Q: What does PBE give for MgMn$_{4}$S$_{6}$ (R-3, #148) (-2.4% isotropic strain within the (0001) plane)?
A: The magnetization M is 0.03 μB per atom.

Q: What does r2SCAN give for NiAuSn$_{2}$ (P-3m1, #164)?
A: The mean atomic volume is 19.5 Å^3/atom.

Task: estimate the r2SCAN result for VW$_{3}$ (Cmmm, #65) (+0.8% isotropic strain within the (010) plane).
Answer: mean atomic volume 15.4 Å^3/atom

Q: What does LDA give for CaFe2O4-type CaCo$_{2}$O$_{4}$?
A: The a-axis lattice constant is 8.567 angstrom, the unit-cell edge length b is 2.872 angstrom, the lattice parameter c is 10.06 angstrom, the ρ is 5.955 g/cm^3, the average nearest-neighbor distance is 1.942 angstrom and the shortest distance between cobalt and a neighbouring atom is 1.868 angstrom.
Measurements on CaCo2O4 (Pnma) find a = 8.789, b = 2.901, c = 10.282 Å (powder X-ray diffraction, on the paper's own axes).

Q: What does LDA give for Hg$_{2}$CdTe$_{3}$ (C2, #5) (+1.2% isotropic strain within the (001) plane)?
A: The mean atomic volume is 29.5 Å^3/atom.

Q: What does PBE0@PBE give for Ge$_{3}$Si$_{3}$N$_{8}$ (Imm2, #44)?
A: The calculated minimum direct energy gap is 3.967 eV.

Q: What does PBEsol give for TiBiAl$_{2}$O$_{6}$ (P4/mmm, #123)?
A: The mean atomic volume is 9.9 Å^3/atom.

Q: What does PET-OMAD-S (machine-learned potential) give for ScGaAl2N4 (P3m1)?
A: The minimum optical phonon frequency ω$_{min}$ at the Γ point (imaginary modes negative) is 53.98 cm⁻¹.

Task: estimate the MACE-MPA-0 (machine-learned potential) result for CaHgSnSe$_{3}$ (P-6, #174) (remark: without LO-TO splitting).
Answer: highest optical phonon frequency at Γ 242 cm⁻¹

Q: What does PBE give for CuMnO2 (P-1) (-1.5% uniaxial strain along [001])?
A: The a-axis lattice constant is 2.897 angstrom, the unit-cell edge length b is 3.194 angstrom, the lattice parameter c is 5.840 angstrom, the ρ is 5.290 g/cm^3, the average nearest-neighbor distance is 1.863 angstrom and the shortest Cu nearest-neighbour distance is 1.841 angstrom.
Experiment gives CuMnO2 (triclinic distorted delafossite, C-1 setting, P-1) a = 5.575, b = 2.88, c = 5.893 Å (2 K, neutron powder diffraction, on the paper's own axes). Experiment gives unstrained CuMnO2 (crednerite, C2/m) a density of 5.46 g/cm³ (calculated from X-ray cell).

Q: What does PBEsol give for cristobalite-type BAsO$_{4}$ (-0.75% isotropic strain within the (110) plane)?
A: The mean atomic volume is 11.5 Å^3/atom.
Measurements on unstrained BAsO4 (I-4) find a volume of 11.26 Å³/atom (diffraction).

Task: estimate the SevenNet-0 (machine-learned potential) result for BaCaRu$_{2}$O$_{6}$ (Imm2, #44).
Answer: formation enthalpy -1.76 eV per atom